{"formula": "ordered RuAl2.25In0.75", "sg": "#10", "xc": "PET-OMAD-S (machine-learned potential)", "V/N [Å3/atom]": 18}
{"formula": "MoCuPt", "sg": "#107", "xc": "r²SCAN", "product of resistivity and electron mean free path along the c direction [10⁻¹⁶ Ω m²]": 15.87}
{"formula": "Ag2Al", "sg": "#65", "xc": "WC", "wavenumber of the lowest-lying optical phonon at the Brillouin zone centre (negative if imaginary) [cm⁻¹]": 72.76}
{"formula": "LaCoIrGe2", "sg": "#119", "xc": "SevenNet-0 (machine-learned potential)", "formation energy per atom [eV/atom]": -0.7}
{"formula": "Bi2Sb4O8S", "sg": "#2", "xc": "SevenNet-0 (machine-learned potential)", "bulk modulus B [GPa]": 17}
{"formula": "TaMoS3Te", "sg": "#156", "xc": "LDA", "net spin moment [Bohr magnetons per atom]": 0.0}
{"formula": "NbRu2Zn", "sg": "#225", "case": "at a pressure of 10 GPa", "xc": "PET-MAD-S 1.6 (machine-learned potential)", "V/N [Å3/atom]": 14}
{"formula": "AlBAs2", "sg": "#115", "case": "(001) biaxial strain, ε = -1.5%", "xc": "HSE06", "V/N [Å3/atom]": 18}
{"formula": "RhSn2", "sg": "#140", "case": "+2% biaxial (001) strain at constant perpendicular cell length", "xc": "r2SCAN+D3(BJ)", "DOS within ~0.2 eV of E_F [states/eV per atom]": 0.379, "strain energy per atom [meV atom⁻¹]": 14.06, "average in-plane stress (tensile positive) [GPa]": 5.571}
{"formula": "Ba4TeSI2", "sg": "P2/m", "xc": "r²SCAN", "formation energy per atom [eV/atom]": -2.0}
{"formula": "zinc-blende ZnTe", "case": "+0.5% axial strain in the [111] direction", "xc": "PBEsol", "strain energy per atom [meV atom⁻¹]": 0.173, "uniaxial tensile stress (negative in compression) [GPa]": 0.398}
{"formula": "Sn3S2Se4", "sg": "#156", "case": "-0.5% axial strain in the [0001] direction", "xc": "SevenNet-l3i5+D3(BJ) (machine-learned potential)", "wavenumber of the lowest-lying optical phonon at the Brillouin zone centre (negative if imaginary) [cm⁻¹]": 19.99}
{"formula": "Ba2CdTeO6", "sg": "R-3", "case": "+3.6% biaxial strain in the (0001) plane, other dimensions held", "xc": "HSE06", "theoretical electronic band gap [eV]": 2.4, "experimental value": "unstrained Ba2CdTeO6 (I4/m): band gap 3.3 eV (powder, diffuse reflectance)"}
{"formula": "ordered Ge0.25Si0.75C", "sg": "#115", "xc": "r²SCAN", "remark": "without LO-TO splitting", "highest Γ-point phonon frequency [cm⁻¹]": 909}
{"formula": "Mn3MoS8", "sg": "#166", "xc": "r2SCAN+rVV10", "V/N [Å3/atom]": 19}
{"formula": "K2TlGaSe6", "sg": "#8", "xc": "HSE06", "hole effective mass (harmonic mean over directions) [m_e]": 0.487}